DFT results

Compound  Symmetry  Case  measured  Functional  Remark  Result
Mg3Sb2As2P2  Cmm2, orthorhombic  -0.5% uniaxial strain parallel to [010]  -  r2SCAN  -  density of states within about 0.2 eV of the Fermi level 0.228 states/eV per atom; energy relative to the unstrained cell 0.106 meV/atom; uniaxial stress, positive in tension -0.188 GPa
MgPd3  Pm-3m, cubic  lattice parameters set to MgPb3 values  -  LDA (VWN)+SOC  doubtful  density of states within about 0.2 eV of the Fermi level 1.270 states/eV per atom; mean Fermi velocity 2.563 10⁵ m/s
Ba2BiNbO6  P4/mmm  -  -  r2SCAN  -  density of states within about 0.2 eV of the Fermi level 0.126 states/eV per atom
SiSn  P63/mmc  -  -  r2SCAN  -  density of states within about 0.2 eV of the Fermi level 0.481 states/eV per atom; mean Fermi velocity 10.87 10⁵ m/s; energy relative to the I-4m2 structure 25.27 meV/atom
ReMoO6  P4mm, tetragonal  -  -  r2SCAN  -  density of states within about 0.2 eV of the Fermi level 0.167 states/eV per atom
HfPd5  F-43m, cubic  under 10 GPa  -  r²SCAN+rVV10  -  density of states within about 0.2 eV of the Fermi level 0.619 states/eV per atom
B2 TiAu  Pm-3m, cubic  -  TiAu (Pmma): ordered moment 0.15 μB (for Ti, at 2 K, by neutron diffraction, on a polycrystal)  PBE  -  density of states within about 0.2 eV of the Fermi level 1.175 states/eV per atom; mean Fermi velocity 2.725 10⁵ m/s; spin polarisation near the Fermi level 25.06 %; largest spin moment on one atom 0.593 μB
TiMoS4  P-6m2, hexagonal  -  -  PBE  doubtful  density of states within about 0.2 eV of the Fermi level 0.187 states/eV per atom
TiTaVN3  Imm2  -  -  PBEsol  -  density of states within about 0.2 eV of the Fermi level 0.562 states/eV per atom
ZrTaSiGe  Pmm2, orthorhombic  under 16 GPa  -  LDA+SOC  -  density of states within about 0.2 eV of the Fermi level 0.442 states/eV per atom
TaNbAsP  Imm2, orthorhombic  ε_biax = +3% in the (010) plane, all other strains zero  -  PBE  doubtful  density of states within about 0.2 eV of the Fermi level 0.169 states/eV per atom
elemental silver  -  -  -  LDA  -  density of states within about 0.2 eV of the Fermi level 0.256 states/eV per atom; mean Fermi velocity 14.47 10⁵ m/s